We ran PET-OMat-S (machine-learned potential) on La$_{2}$NiPd in P4/mmm and found that its bulk modulus is 64 GPa.
We ran DFT (PBEsol) on BaMgCu2 in C2/m and found that its volume is 24 Å³/atom.
We ran HSE06+BSE on Mg$_{3}$ZnGe$_{2}$O$_{8}$ in R-3m and found that its refractive index at 589 nm with excitons is 1.874.
We ran r2SCAN meta-GGA on BeAg2TiSe4 in I-42m (remark: doubtful) and found that its mean electronic relative permittivity is 8.385 and its long-wavelength refractive index (mean over directions) is 2.896.
We ran PBEsol+U on Cu$_{2}$GaAlTe$_{4}$ in I-4 (remark: doubtful) and found that its mean electron mass is 0.21 m_e.
We ran r2SCAN meta-GGA on TiSn$_{3}$O$_{8}$ in C222 and found that its density is 5.586 g/cm³, its mean distance to the nearest neighbour is 2.004 Å, its lattice constant a is 5.561 Å, its lattice constant b is 10.22 Å, its lattice constant c is 5.565 Å and its mean distance from Ti to its 6 nearest neighbours is 1.980 Å.
When Zn$_{2}$ZrO$_{4}$ in Imma is calculated with HSE06 hybrid DFT, the energy of formation is -2.3 eV/atom.
We ran RS-DDH on MgPbPAs in I2$_{1}$2$_{1}$2$_{1}$ and found that its theoretical band gap is 0.6 eV.
We ran PBEsol+D3(BJ) on Cs$_{2}$RbKF$_{4}$ in P2/m (remark: doubtful) and found that its hole mass (harmonic mean over directions) is 2.185 m_e.
When SrMgAu$_{2}$Si$_{2}$ in P-3m1 is calculated with r2SCAN meta-GGA, the volume is 20 Å³/atom.
We ran LAK on WMoRu$_{2}$ in Pmmm and found that its density of states within about 0.2 eV of the Fermi level is 1.003 states/eV per atom and its mean Fermi velocity is 5.032 10⁵ m/s.
When Hg$_{2}$SeTe in R3m (biaxially strained by +4.5% in the (11-20) plane, cell otherwise fixed) is calculated with DFT (PBEsol), the lowest optical phonon at the zone centre (negative if imaginary) is 20.34 cm⁻¹.
We ran TM on SrCl$_{2}$ (strontium dichloride) in Pnma and found that its volume is 29 Å³/atom. Experiment gives SrCl2 (Fm-3m) a volume of 28.23 Å³/atom (diffraction).
When Ga$_{2}$TeSH$_{2}$ in P1 is calculated with r2SCAN+D3(BJ), the mean distance from Te to its 3 nearest neighbours is 2.633 Å.
When FeN4 in P-1 (-3% biaxial strain in the (001) plane) is calculated with vdW-DF, the density of states within about 0.2 eV of the Fermi level is 0.330 states/eV per atom, the spin polarisation near the Fermi level is -45.01 %, the largest spin moment on one atom is 0.115 μB, the energy relative to the unstrained cell is 25.96 meV/atom and the mean in-plane stress, positive in tension is -18.36 GPa.
When Al4AsSb3 in R3m is calculated with MACE-MPA-0 (machine-learned potential), the bulk modulus is 56 GPa.
We ran DFT (PBEsol) on Sr$_{3}$PbO$_{4}$ in Amm2 (+3% biaxial strain parallel to (100)) and found that its volume is 18 Å³/atom.
When In$_{3}$AlN$_{3}$Sb in R3m is calculated with MACE-MPA-0 (machine-learned potential), the volume is 20 Å³/atom.
When Pt$_{2}$CuAl$_{6}$ in P-3m1 is calculated with PET-OMAD-S (machine-learned potential) (remark: without LO-TO splitting), the top optical phonon is 295 cm-1.
We ran vdW-DF3-opt1 on CaRu$_{2}$GeAs in I4mm and found that its volume is 18 Å³/atom.
We ran optB88-vdW on In2Ga2AlAs5 in I-4m2 and found that its volume is 26 Å³/atom.
We ran rMS-RPBEl on LiLa$_{2}$CuO$_{2}$S$_{2}$ in P-4m2 and found that its energy of formation is -2.2 eV/atom.
When V$_{6}$RhSi in Pm-3 is calculated with DFT (PBEsol), the energy of formation is -0.4 eV/atom.
When TiIrAl$_{4}$ in Cmmm is calculated with DFT (PBEsol) (remark: without LO-TO splitting), the top optical phonon is 416 cm-1.